SiGe (Ama2, orthorhombic), +1.6% uniaxial strain along [100] | GFN1-xTB (tight binding) (remark: without LO-TO splitting) | highest zone-center phonon frequency 417 cm⁻¹ [measured: Si0.5Ge0.5 (diamond-type random alloy, Fd-3m): highest zone-centre phonon 490 cm⁻¹ (film, 300 K, Raman scattering)]
scandium bismuth manganese oxide ScBiMn2O6 (R3, rhombohedral), +1.2% uniaxial strain along [0001] | MACE-MPA-0 (machine-learned potential) | energy relative to the unstrained cell 0.779 meV/atom | uniaxial stress, positive in tension 1.707 GPa
Mg4N (Pm-3m) | PBE+D2 | lowest optical phonon at the zone centre (negative if imaginary) 228.8 cm⁻¹
Ti6CN5 (P2/m), +0.8% biaxial strain in the (001) plane | DFT (PBEsol) | lattice constant a 5.215 Å | lattice constant b 3.006 Å | lattice constant c 7.274 Å | density 5.378 g/cm³ | mean distance to the nearest neighbour 2.110 Å | shortest distance from N to its first shell of neighbours 2.106 Å
potassium thallium bromide KTlBr2 (P-3m1, trigonal) | DFT-LDA | formation energy -1.45 eV per atom
magnesium indium aluminum oxide Mg2InAl3O8 (R-3m, rhombohedral), -1.5% biaxial strain in the (10-10) plane | DFT (PBEsol) | volume 10.1 Å³ per atom
barium strontium cobalt oxide BaSrCo4O8 (Imm2, orthorhombic) | PBE+U | lattice constant a 8.429 Å | lattice constant b 9.593 Å | lattice constant c 5.208 Å
Rb2CoAs2O7 (P-421m) | PBE+U | lattice constant a 8.411 Å | lattice constant c 6.207 Å